When body-centered cubic molybdenum is calculated with DFT-LDA, the D(E) averaged from about 0.2 eV below to about 0.2 eV above E_F is 0.641 states/eV per atom, the mean Fermi speed is 7.721 10⁵ m/s, the Voigt–Reuss–Hill shear modulus is 129.4 GPa, the VRH Young's modulus is 339.6 GPa, the elastic stiffness coefficient c11 is 525.5 GPa and the elastic stiffness coefficient c12 is 188.2 GPa. Experimentally, it has a shear modulus of 119.64 GPa (polycrystal, 298 K), a Young's modulus of 325 GPa (293 K), a C11 of 460 GPa (single crystal, 293 K, ultrasonic) and a C12 of 172.7 GPa (single crystal).

When tetragonal Pt3Ir3Ta2B2 (#99) is calculated with r2SCAN meta-GGA, the D(E) averaged from about 0.2 eV below to about 0.2 eV above E_F is 0.319 states/eV per atom.

When cubic Fe3Ge (#221) (uniaxially strained by -1.5% along [110], zero transverse strain) is calculated with DFT (PBEsol), the D(E) averaged from about 0.2 eV below to about 0.2 eV above E_F is 0.768 states/eV per atom, the mean Fermi speed is 2.354 10⁵ m/s, the spin polarization around the Fermi energy is -60.96 %, the largest single-site spin moment (m_max) is 2.091 μ_B, the strain-induced change in total energy is 3.141 meV atom⁻¹ and the uniaxial stress (+ tensile, − compressive) is -5.476 GPa. Experiment gives unstrained Fe3Ge (Pm-3m) an ordered moment of 2.2 μB (for Fe, magnetization and Mossbauer spectroscopy).

We ran DFT (PBEsol) on trigonal MoNbCN (#156) (+1.5% [0001] uniaxial strain) and found that its D(E) averaged from about 0.2 eV below to about 0.2 eV above E_F is 0.364 states/eV per atom, its mean Fermi speed is 3.316 10⁵ m/s, its strain-induced change in total energy is 3.803 meV atom⁻¹ and its uniaxial stress (+ tensile, − compressive) is 8.330 GPa.

When Hf2TaS3Se3 (P3m1) (-2.4% biaxial strain in the (0001) plane) is calculated with PBE+rVV10L, the D(E) averaged from about 0.2 eV below to about 0.2 eV above E_F is 0.298 states/eV per atom.

We ran DFT (PBE) on InBi (P4/nmm) (+0.5% biaxial strain in the (001) plane) and found that its D(E) averaged from about 0.2 eV below to about 0.2 eV above E_F is 0.291 states/eV per atom.

We ran LDA (VWN) on cubic V4CN3 (#221) (under an applied pressure of 7.5 GPa) and found that its D(E) averaged from about 0.2 eV below to about 0.2 eV above E_F is 0.693 states/eV per atom.

We ran DFT (PBE) on monoclinic NbTiGe2Si2 (#5) and found that its D(E) averaged from about 0.2 eV below to about 0.2 eV above E_F is 0.277 states/eV per atom.

When CdIn2SnO6 (P-6m2) is calculated with SCAN, the D(E) averaged from about 0.2 eV below to about 0.2 eV above E_F is 0.089 states/eV per atom.

When Ni (Fm-3m) is calculated with DFT (PBEsol), the D(E) averaged from about 0.2 eV below to about 0.2 eV above E_F is 1.628 states/eV per atom, the mean Fermi speed is 2.896 10⁵ m/s, the spin polarization around the Fermi energy is -78.80 %, the Voigt–Reuss–Hill shear modulus is 109.6 GPa, the VRH Young's modulus is 284.0 GPa and the elastic stiffness coefficient c11 is 320.9 GPa. Measurements on it find a shear modulus of 77 GPa (annealed), a Young's modulus of 205 GPa (fcc, 288 K) and a C11 of 250.8 GPa (fcc, single crystal, 300 K, adiabatic).

When trigonal CoRu6Mo3 (#156) (biaxially strained by -2.25% in the (0001) plane) is calculated with r2SCAN meta-GGA, the D(E) averaged from about 0.2 eV below to about 0.2 eV above E_F is 0.886 states/eV per atom, the spin polarization around the Fermi energy is 2.41 % and the largest single-site spin moment (m_max) is 1.790 μ_B.

We ran DFT (PBE) on tetragonal Ga2Pt2Y (#139) (biaxially strained by -1.5% in the (110) plane) and found that its D(E) averaged from about 0.2 eV below to about 0.2 eV above E_F is 0.526 states/eV per atom and its direction-averaged in-plane stress σ_ip (positive for tension) is -1.152 GPa.

When monoclinic copper thiochromite (CuCr2S4) (#12) is calculated with DFT (PBE) (remark: not the ground state), the D(E) averaged from about 0.2 eV below to about 0.2 eV above E_F is 0.483 states/eV per atom, the spin polarization around the Fermi energy is -28.28 %, the largest single-site spin moment (m_max) is 1.241 μ_B and the energy relative to the I41/amd phase is 137.7 meV atom⁻¹.

We ran DFT (PBE) on monoclinic ordered Ta0.5Nb0.5N (#12) ([001]–[010] shear strain: +1.5%) and found that its D(E) averaged from about 0.2 eV below to about 0.2 eV above E_F is 0.351 states/eV per atom, its strain-induced change in total energy is 1.186 meV atom⁻¹ and its tangential stress is 2.316 GPa.

When PbSiGe6 (Amm2) is calculated with SCAN (remark: doubtful: the k-mesh, or the interpolation on it, may be too coarse), the D(E) averaged from about 0.2 eV below to about 0.2 eV above E_F is 0.068 states/eV per atom.

We ran rev-vdW-DF2 on trigonal Ge2BiGaSe5 (#156) and found that its D(E) averaged from about 0.2 eV below to about 0.2 eV above E_F is 0.342 states/eV per atom.

We ran DFT-LDA on orthorhombic AgMo (#65) and found that its D(E) averaged from about 0.2 eV below to about 0.2 eV above E_F is 0.670 states/eV per atom and its mean Fermi speed is 5.791 10⁵ m/s.

When SrPtIn2 (Cmcm) is calculated with DFT (PBE), the D(E) averaged from about 0.2 eV below to about 0.2 eV above E_F is 0.440 states/eV per atom.

We ran r2SCAN meta-GGA on hexagonal WPBr (#187) and found that its D(E) averaged from about 0.2 eV below to about 0.2 eV above E_F is 0.910 states/eV per atom.

When hexagonal TaVC2 (#187) is calculated with DFT (PBE), the D(E) averaged from about 0.2 eV below to about 0.2 eV above E_F is 0.469 states/eV per atom and the mean Fermi speed is 3.893 10⁵ m/s.

We ran DFT (PBE) on PdCoOS (R3m) (-1% biaxial strain in the (11-20) plane) (remark: doubtful) and found that its D(E) averaged from about 0.2 eV below to about 0.2 eV above E_F is 0.354 states/eV per atom.

When dhcp Mg (P63/mmc) is calculated with DFT (PBEsol), the D(E) averaged from about 0.2 eV below to about 0.2 eV above E_F is 0.431 states/eV per atom.

We ran revPBE on ZrTiN2 (P-6m2) and found that its D(E) averaged from about 0.2 eV below to about 0.2 eV above E_F is 0.273 states/eV per atom.

When TaNiSi (F-43m) is calculated with LAK, the D(E) averaged from about 0.2 eV below to about 0.2 eV above E_F is 0.647 states/eV per atom and the mean Fermi speed is 4.081 10⁵ m/s.